Computed values

orthorhombic K2PdH3Cl (Amm2)
functional: DFT (LDA)
calculated bandgap energy: 2.17 eV

orthorhombic LiSb3O4Cl2 (Amm2)
functional: DFT-HSE06
calculated bandgap energy: 2.94 eV

Cs2NaLaBr4Cl2 (I4/mmm)
functional: HSE06@PBE
calculated bandgap energy: 5.79 eV

CaLa5 (P4/mmm), (110) surface, 7.7 Å film
functional: DFT-HSE06
calculated bandgap energy: 0.00 eV

tetragonal CuSO4(1 0 1) (P-42c), 7.9 Å thick layer
functional: HSEsol
calculated bandgap energy: 3.25 eV

tetragonal Fe4CoPt3(1 0 0) (I4/mmm), 9.4 Å thick layer
functional: DFT-HSE06
calculated bandgap energy: 0.00 eV

triclinic H3CdSI3 (P1)
functional: HSE06+D3
calculated bandgap energy: 3.27 eV

ZrAu2 (I4/mmm), (110) surface, 12.5 Å film
functional: optB86b-vdW
calculated bandgap energy: 0.00 eV

monoclinic Ag2GaAl6(1 0 0) (C2/m), 12.7 Å thick layer
functional: DFT-HSE06
calculated bandgap energy: 0.00 eV

CuAsSe (Pnma), (100) surface, 11.6 Å film
functional: DFT-HSE06
remark: doubtful
calculated bandgap energy: 0.30 eV

spinel Mg2GeO4
functional: GAM
calculated bandgap energy: 3.47 eV
measured: Mg2GeO4 (spinel, Fd-3m): optical gap 5.1 eV (film, spectroscopic ellipsometry)

orthorhombic CoNi2(0 0 1) (Immm), 14.7 Å thick layer
functional: HISS
calculated bandgap energy: 0.00 eV

WReSeS3, sheet
functional: DFT-r2SCAN
calculated bandgap energy: 0.00 eV

pyrite-type LiO2(0 0 1), 12.0 Å thick layer
functional: DFT-HSE06
calculated bandgap energy: 0.00 eV

tetragonal Ti4CuBi2(1 0 1) (I4/mcm), 4.4 Å thick layer
functional: DFT-HSE06
calculated bandgap energy: 0.00 eV

monoclinic Rb2ZrCl4Br2(0 1 0) (C2/m), 10.9 Å thick layer
functional: DFT (LDA)
calculated bandgap energy: 3.16 eV
measured: bulk Rb2ZrCl4Br2 (alloy, Fm-3m): optical gap 3.78 eV (optical band gap)